DFT results

Compound, Symmetry, System, measured, Functional, Remark, Computed energy band gap [eV]
Ag2CO3, "P21/m, No. 11", -, band gap 2.5 eV (monoclinic), HISS, -, 2.89
BaCaSe2O6, R-3, -, -, HSE06, -, 5.77
BrCsIK, "R3m, No. 160", -, -, HISS, -, 5.23
TaNi5, P-62m, on the lattice of VNi5, -, PBEsol, -, 0.00
BrI4In4Tl, "Immm, No. 71", -, -, DD-r2SCANH, -, 1.69
I4Na2Se, "I4/mmm, No. 139", -, -, optB88-vdW, -, 1.11
In2N5PSi2Sr2, "P1, No. 1", -, -, HSE06, -, 2.51
NbTe2Br2, P-1, -, -, LDA, -, 0.38
TiAl, Pm-3m, on the lattice of FeAl, "unstrained TiAl (P4/mmm): band gap 0 eV (metallic, no gap)", GW (G0W0@PBEsol), -, 0.00
AlPd3, "I4/mmm, No. 139", -, -, HSE06, -, 0.00
KNaRbSb, "P63mc, No. 186", -, -, r2SCAN0, -, 1.69
Pb2SnMgSe4, Pm, -, -, HSE06, -, 1.52
As2B3GaN2, "Imm2, No. 44", -, -, HSE06+D3(BJ), -, 1.05
GeRuV, "P-6m2, No. 187", lattice fixed to that of NbRuGe, -, HSE12s, -, 0.00
CdHgS2, "P-4m2, No. 115", external pressure of 4 GPa, -, LDA (VWN), doubtful: the gap is so narrow that the bands may be crossed or inverted, 0.09
CrIr5, "Cmmm, No. 65", -, -, r2SCAN, -, 0.00
L12 CrNi3, Pm-3m, -2% uniaxial strain along [001], -, MS-PBEl, -, 0.00
AuCuSi2Sr, "F222, No. 22", -, -, HSE12s, -, 0.00
K2PSbSn2, "P3m1, No. 156", lattice fixed to that of Rb2Sn2PSb, -, HSE12, -, 0.70
AlB4N5, "Imm2, No. 44", external pressure of 12 GPa, -, OFR2, -, 3.35
GaO2SY, "P4mm, No. 99", -, -, r2SCAN, -, 2.55
Al2CoFe, "Fm-3m, No. 225", -, -, HSE06, -, 0.00
AlO4ScZn, "R3m, No. 160", -3.6% axial strain along [0001] at fixed cross-section, -, PBE0, -, 6.06
Mg2S5Zn3, "Imm2, No. 44", -, -, TASK, -, 4.37